With DFT (PBEsol), we obtain for scandium zinc indium oxide (ScZnInO₄) (R3m) an elastic constant C13 of 95.64 GPa, an elastic constant C33 of 225.4 GPa, an elastic constant C44 of 52.19 GPa, a Poisson's ratio (Hill average) of 0.346, a longitudinal speed of sound in a polycrystal of 6.447 km/s and a transverse speed of sound in a polycrystal of 3.131 km/s.

Calculations on a neutral Zr interstitial in ZrSnS4 (P-3m1) (24-atom cell) with r²SCAN+rVV10 yield a calculated gap between filled and empty levels of 0.000 eV.

Calculations on the (110) surface of thortveitite-type In2Ge2O7 (C2/m) (15.9 Å film) with HSE06@PBE yield an electron affinity of 5.66 eV.

Calculations on a sheet of Sn₂Pt₂S₇Se (Cm) (1 layer) with DFT-LDA (remark: doubtful) yield an ionization energy of 6.49 eV.

With r2SCAN meta-GGA, we obtain for a (110) slab of Mn-Co-Pd-Ni compound MnCoPdNi (Pmm2) (6.3 Å film) a magnetic moment of 1.76 μB per atom.

Calculations on the (010) surface of SnSi2 (Imm2) (12.3 Å film, hydrogen-capped) with BLYP yield a calculated band gap of 0.72 eV.

With DFT (PBE), we obtain for a sheet of Ga₂TeSe (remark: doubtful) an ionization energy of 5.21 eV.

With r²SCAN+SOC, we obtain for yttrium-site zirconium in yttrium scandium cobalt boride (YScCo₄B₄) (P4/mmm) (1 in 4) (remark: doubtful: it includes the strain energy of another functional's geometry) a substitution energy of 0.21 eV.

Calculations on face-centered cubic aluminum with PET-MAD-S 1.6 (machine-learned potential) yield a volume of 15.9 Å³ per atom. Experiment gives it a volume of 16.60 Å³/atom (diffraction).

Calculations on a (112̄0) slab of PdTeSe (P3m1) (3.9 Å film) with DFT-LDA yield an electron affinity of 4.24 eV.

With DFT (PBEsol), we obtain for a (112̄0) slab of indium aluminum oxide (InAlO₃) (R3c) (10.4 Å film) (remark: doubtful: it includes the strain energy of another functional's geometry) a surface energy of 1.46 J/m².

With DFT (PBEsol), we obtain for the (010) surface of Nb2AsP (Imm2) (6.8 Å film) a mean distance to the nearest neighbour of 2.493 Å, a distance between the film's outermost nuclei of 5.545 Å and a shortest distance between two atoms of 2.450 Å.

With r²SCAN+rVV10, we obtain for SnSi (Imm2) a bulk modulus of 60 GPa.

With DFT (PBEsol), we obtain for a (112̄0) slab of AlBN₂ (P3m1) (7.1 Å film) an ionization energy of 5.02 eV.

With vdW-DF-C09, we obtain for ruthenium-site iron in Ru-Co-Ni compound Ru₂CoNi (Pmmm) (25% Fe) a density of states within about 0.4 eV of the Fermi level of 1.372 states/eV per atom, a spin polarisation near the Fermi level of -1.92 %, a net spin moment of the cell of 4.034 μB and a largest spin moment on one atom of 2.251 μB.

Calculations on tungsten molybdenum oxide (WMoO₆) (Pmn2₁) with HSE06@PBE yield a calculated band gap of 2.84 eV.

With DFT (PBEsol), we obtain for phosphorus-site carbon in In₂AsP (P4̄m2) (1 in 8) a lattice constant a of 4.183 Å, a lattice constant c of 5.939 Å, a mean distance from the doped site to its 4 nearest neighbours of 2.209 Å and a change in volume per atom of -2.853 %.

Calculations on a (001) slab of SnS₂ (tin disulfide) (Fd3̄m) (5.3 Å film) with SevenNet-0 (machine-learned potential) yield a surface energy of 0.26 J/m².

Calculations on a (001) slab of EuTe (europium telluride) (Fm3̄m) (15.9 Å film) with DFT (PBEsol) yield a largest spin moment on one atom of 6.629 μB.

Calculations on a (100) slab of yttrium nickel germanide (YNi₂Ge₂) (I4/mmm) (8.1 Å film) with DFT-LDA yield a density of states within about 0.2 eV of the Fermi level of 0.675 states/eV per atom.

Calculations on a (100) slab of WGeSi (Cmmm) (9.3 Å film) with vdW-DF2 yield a density of states within about 0.2 eV of the Fermi level of 0.548 states/eV per atom.

Calculations on Sn2SeTe (R-3m) with DFT (PBEsol) (remark: doubtful: the k-points may have missed a band edge, or a crossing of bands) yield a calculated gap between filled and empty levels of 0.053 eV.

Calculations on the (100) surface of Ga3SbS4 (I4/mmm) (11.0 Å film) with SevenNet-0 (machine-learned potential) yield a surface energy of -0.12 J/m².

With DFT (PBEsol), we obtain for a neutral Ta vacancy in TaNbC2 (P-3m1) (32-atom cell) a density of states within about 0.4 eV of the Fermi level of 0.322 states/eV per atom.